crystal & symmetry & case & method & remark & result & expt. \\
\hline
Mo3Rh5 & Amm2 & neutral Rh vacancy (site 3 of 3), 32-atom cell, Rh-rich & GGA-PBEsol & - & defect formation energy 3.22 eV & - \\
SrLaAu$_3$ & Cmcm, orthorhombic & (001)-oriented surface, 4.6 Å film & r2SCAN+rVV10 & - & vacuum work function 3.52 eV & - \\
LaAg$_4$Sn & F$\bar{4}$3m, cubic & - & GGA-PBEsol & - & bulk modulus 88 GPa & - \\
Pt$_2$Ni$_3$CuAl$_6$ & Cm, monoclinic & substitutional Au impurity at the Pt site (next to 8 Al, 1 Cu, 4 Ni and 1 Pt), 1 in 6 & HSEsol & - & near-Fermi-level density of states (DOS, window half-width ≈ 0.4 eV) 0.207 states/eV per atom & - \\
RbKPtTe$_2$ & Imm2, orthorhombic & substitutional Cs impurity at the Rb site, 1 in 8 & r²SCAN & - & substitutional energy 0.03 eV & - \\
YNiAu & P2$_1$/c, monoclinic & (001)-oriented surface, 10.3 Å film & GGA-PBEsol & - & vacuum work function 3.94 eV & - \\
Ti$_2$WMn$_3$ & P4/mmm, tetragonal & - & MS0 & doubtful: it includes the strain energy of another functional's geometry & E$_{form}$ -0.28 eV atom⁻¹ & - \\
VNbO$_4$ & C2/m, monoclinic & (001)-oriented surface, 6.2 Å film & HISS & - & calculated energy band gap 3.92 eV & - \\
In$_3$SbS$_6$ & P2$_1$/m, monoclinic & (010)-oriented surface, 3.8 Å film & rMS-RPBEl & doubtful: it includes the strain energy of another functional's geometry & surface energy 0.10 J m⁻² & - \\
Ti$_2$MoBi & P4/mmm, tetragonal & neutral antisite Ti on the Mo sublattice, 32-atom cell & HSE & - & near-Fermi-level density of states (DOS, window half-width ≈ 0.4 eV) 0.546 states/eV per atom & - \\
Y$_6$ZnTe$_3$S$_2$ & C2/m, monoclinic & neutral antisite Te on the Y sublattice (site 2 of 2), 36-atom cell, from the pure elements & HSE & doubtful: it includes the strain energy of another functional's geometry & defect formation energy 1.57 eV & - \\
MgHgSe2 & Cm & (010) surface, 10.7 Å film & r²SCAN & - & calculated energy band gap 1.69 eV & - \\
CaMgZn$_2$Al$_2$ & P$\bar{3}$m1, trigonal & neutral Mg-site vacancy, 36-atom cell & HSE & - & near-Fermi-level density of states (DOS, window half-width ≈ 0.4 eV) 0.340 states/eV per atom & - \\
Ti$_4$AlSnC$_2$ & P$\bar{6}$m2, hexagonal & (11$\bar{2}$0)-oriented surface, 6.2 Å film & HSE & - & vacuum work function 3.50 eV & - \\
Pd3Sn & I4/mmm & (100) surface, 8.1 Å film & HSE & - & calculated energy band gap 0.00 eV & - \\
MgCu2-type YbPt$_2$ & - & neutral Pt-site vacancy, 24-atom cell & HSE12s & doubtful & near-Fermi-level density of states (DOS, window half-width ≈ 0.4 eV) 0.470 states/eV per atom & - \\
Zr2CSi & Pmn21 & - & GGA-PBEsol & - & softest optical mode frequency at q = 0 (negative if unstable) 96.96 cm^-1 & - \\
MgCdZnSe3 & P3m1 & P substituting for Se (next to 1 Cd and 3 Mg), 1 in 12 & LDA & doubtful: it includes the strain energy of another functional's geometry & substitutional energy 2.55 eV & - \\
PdBr$_3$ & C2/m, monoclinic & - & r2SCAN+D3(BJ)-ATM & - & E$_{form}$ -0.51 eV atom⁻¹ & - \\
RbLiBr2 & Immm & - & LDA & - & conduction-band effective mass 0.35 m0 & - \\
FePd3 & P63/mmc & - & HSE & - & near-Fermi-level density of states (DOS, window half-width ≈ 0.4 eV) 0.374 states/eV per atom; spin polarisation near the Fermi level -37.67 %; highest spin magnetic moment among all atomic sites 3.819 μ_B & FePd3 (Cu3Au type, Pm-3m): ordered moment 2.86 μB (for Fe) \\
Zr2S3 & R-3 & Sc substituting for Zr (site 2 of 3), 1 in 16 & PET-MAD-S 1.6 (machine-learned potential) & - & substitutional energy -0.82 eV & - \\
Rb$_2$ZrBr$_6$ & - & (111) thin film, about 12 Å thick (on the ordered crystal's own axes), with K for the outermost Rb & HISS & - & calculated smallest direct gap 4.482 eV & - \\
Sn5Se5S & C2/m & (100) surface, 12.2 Å film & WC & doubtful: it includes the strain energy of another functional's geometry & surface energy 0.63 J m⁻² & - \\
CuInGe$_2$O$_6$ & R3, rhombohedral & substitutional Cd impurity at the Cu site, 1 in 4 & HSE & - & near-Fermi-level density of states (DOS, window half-width ≈ 0.4 eV) 0.032 states/eV per atom & - \\
In4GaN5 & Imm2 & - & GGA-PBEsol & - & shear modulus (VRH average) 59.80 GPa; VRH Young's modulus 157.4 GPa; Poisson's ratio ν$_H$ in the Hill approximation 0.317; Vickers hardness predicted by an empirical model 9.029 GPa; longitudinal wave velocity of the polycrystalline aggregate 5.716 km s⁻¹; transverse sound velocity v$_t$ of the polycrystalline aggregate 2.962 km s⁻¹ & - \\
TiPt8 & I4/mmm & Au substituting for Ti, 20% Au & LDA & - & near-Fermi-level density of states (DOS, window half-width ≈ 0.4 eV) 0.977 states/eV per atom & - \\
ordered Hf$_{0.5}$Ti$_{0.5}$SeTe & P3m1, trigonal & substitutional Sb impurity at the Te site (site 1 of 4), 1 in 12 & vdW-DF-cx & - & near-Fermi-level density of states (DOS, window half-width ≈ 0.4 eV) 0.414 states/eV per atom & - \\
HgZn$_2$S$_2$Se & P3m1, trigonal & substitutional Au impurity at the Hg site, 1 in 4 & HSE & doubtful: it includes the strain energy of another functional's geometry & substitutional energy 1.49 eV & - \\
Ca$_2$Pd$_6$As$_3$ & P$\bar{6}$2m, hexagonal & (10$\bar{1}$0)-oriented surface, 18.9 Å film & r²SCAN & - & surface energy 0.91 J m⁻² & - \\
yttrium orthoniobate & I4$_1$/amd, tetragonal & - & r²SCAN & - & atomic volume 14.6 Å3/atom & YNbO4 (C2/c): volume 12.36 Å³/atom (diffraction) \\
Ag$_2$HgGeS$_2$Se$_2$ & Fmm2, orthorhombic & - & PET-MAD-S 1.6 (machine-learned potential) & - & shear modulus (VRH average) 14.44 GPa; VRH Young's modulus 39.55 GPa; Poisson's ratio ν$_H$ in the Hill approximation 0.370; longitudinal wave velocity of the polycrystalline aggregate 3.431 km s⁻¹; transverse sound velocity v$_t$ of the polycrystalline aggregate 1.560 km s⁻¹; Debye temperature derived from elastic moduli 179.3 K & - \\